Computed values

trigonal ZnHg2STe2 (P3m1) by Stillinger-Weber (force field) -> elastic constant C44 17.55 GPa, Poisson's ratio (Hill average) 0.346, longitudinal speed of sound in a polycrystal 3.214 km/s, transverse speed of sound in a polycrystal 1.558 km/s, elastic Debye temperature 170.2 K
tetragonal CrVO4 (chromium vanadate) (I41md), sheared by +2.25% between the [100] and [001] axes by DFT-PBE -> magnetic moment 0.50 μB per atom
shandite-type Ni3Sn2S2 (R-3m) by DFT-PBEsol -> calculated band gap 0.00 eV; vs expt.: band gap = 0 eV (metallic, no gap)
SrBi2O6 (P-31m), +1.5% uniaxial strain along [0001] by HSE06@PBE -> calculated smallest direct gap 2.925 eV
orthorhombic MnFeCoNi (Pmm2) by DFT-PBEsol -> density of states within about 0.4 eV of the Fermi level 1.257 states/eV per atom, largest spin moment on one atom 2.328 μB
monoclinic MnFeB8 (P2/m) by DFT-PBEsol -> formation energy -0.28 eV per atom
tetragonal CoPtAl2 (P4/mmm) by LAK -> magnetic moment 0.24 μB per atom
monoclinic Ag2PdP2O7 (C2/c), (010) in-plane biaxial strain of +2% by DFT (LDA) -> mean in-plane stress, positive in tension 1.992 GPa
trigonal Au2CoIn (P3m1) by DFT-PBE -> magnetic moment 0.39 μB per atom
monoclinic ZrO2 (P21/c), -0.8% biaxial strain in the (010) plane by DFT-PBEsol -> lattice constant a 5.087 Å, lattice constant b 5.245 Å, lattice constant c 5.253 Å, density 5.923 g/cm³, mean distance to the nearest neighbour 2.081 Å, shortest distance from Zr to its first shell of neighbours 2.050 Å; vs expt.: ZrO2 (P21/c): a = 5.147, b = 5.205, c = 5.319 Å (powder XRD, on the paper's own axes); unstrained ZrO2 (monoclinic, P21/c): density = 5.7 g/cm³
Pb2Sn2N3F3 (Pmmm) by DFT-PBE -> formation energy -0.51 eV per atom
hexagonal Ti2Sn (P63/mmc) by TPSS (remark: doubtful) -> density of states within about 0.2 eV of the Fermi level 0.570 states/eV per atom
monoclinic WNbTe4 (P21/m) by PBE+D3(BJ) -> density of states within about 0.4 eV of the Fermi level 0.403 states/eV per atom
monoclinic MgGeN2 (magnesium germanium nitride) (P21/c), (010) in-plane biaxial strain of -2% by DFT-PBEsol -> longest distance from N to its first shell of neighbours 2.116 Å, strain normal to the (010) plane 2.192 %
rhombohedral InScZnO4 (R3m) by MACE-MPA-0+D3(BJ) (machine-learned potential) (remark: without LO-TO splitting) -> highest zone-center phonon 585 cm⁻¹
Rb4PtPdC4 (P-3m1), +3% biaxial strain in the (0001) plane by revPBE -> volume 29.9 Å³ per atom
orthorhombic GeSi3O8 (Pmmm), (001) in-plane biaxial strain of +2.4% by rigid-ion Morse (force field) -> volume 8.9 Å³ per atom
orthorhombic Co4HfZrSi4 (Cmmm), [010] axis strained uniaxially by -1.5% by MACE-MPA-0 (machine-learned potential) -> energy relative to the unstrained cell 1.692 meV/atom, uniaxial stress, positive in tension -2.667 GPa
orthorhombic RuMoSi4 (Cmme) by DFT-PBE -> density of states within about 0.4 eV of the Fermi level 0.185 states/eV per atom
hexagonal BP (boron phosphide) (P-6m2), (0001) in-plane biaxial strain of -2% by rev-vdW-DF2 (remark: without LO-TO splitting) -> highest zone-center phonon 1039 cm⁻¹; vs expt.: unstrained BP (zinc blende, F-43m): highest zone-centre phonon = 794 cm⁻¹ (300 K, Raman scattering)
orthorhombic Co2NiAg2CuAl6 (Pmm2) by DFT-PBEsol -> density 6.505 g/cm³, mean distance to the nearest neighbour 2.492 Å, lattice constant a 2.944 Å, lattice constant b 4.220 Å, lattice constant c 12.69 Å, mean distance from the Ag site to its 14 nearest neighbours 2.778 Å
Ca3Ag3P2Bi (P-6) by DFT-PBEsol -> formation energy -0.72 eV per atom
Sr2HfSnO6 (C2/m) by DFT-PBE -> lattice constant a 10.02 Å, lattice constant b 5.802 Å, lattice constant c 5.819 Å, density 6.853 g/cm³, mean distance to the nearest neighbour 2.170 Å, β of the conventional cell 125.5 °
Ba3Mn2O8 (R-3m), +1.5% uniaxial strain along [0001] by SevenNet-l3i5 (machine-learned potential) -> volume 16.4 Å³ per atom; vs expt.: unstrained Ba3Mn2O8 (R-3m): volume = 15.53 Å³/atom (295 K, diffraction)